CuAg7Ge in Imm2; DFT (PBEsol); formation energy per atom 0.06 eV per atom
Cd6Te5Se in Cm, +1.5% biaxial strain in the (010) plane; rev-vdW-DF2; calculated direct band gap 0.222 eV
AlTe in Fm-3m, -1.5% uniaxial strain along [001]; DFT (PBEsol) (remark: without LO-TO splitting); highest-frequency Γ mode without LO–TO splitting 184 cm-1
alpha-PtO2 in P63mc, +1% biaxial strain in the (0001) plane; evGW@r²SCAN; calculated band-gap energy 3.04 eV; vs lab value: PtO2 (P-3m1): band gap 1.3 eV (film, optical)
SiO2 in P21/c, -2.4% biaxial strain in the (001) plane; non-SCC DFTB (tight binding); strain energy 1.503 meV per atom; average in-plane normal stress (+ tensile, − compressive) -0.913 GPa
ZnSiSbAs in I212121; DFT-LDA; atomic volume 23.7 A^3/atom
B3AlP3As in Amm2; hybrid DFT (HSE06); formation energy per atom -0.15 eV per atom
CdAlPSe in R3m; LAK (remark: doubtful: it includes the strain energy of another functional's geometry); formation energy per atom -0.71 eV per atom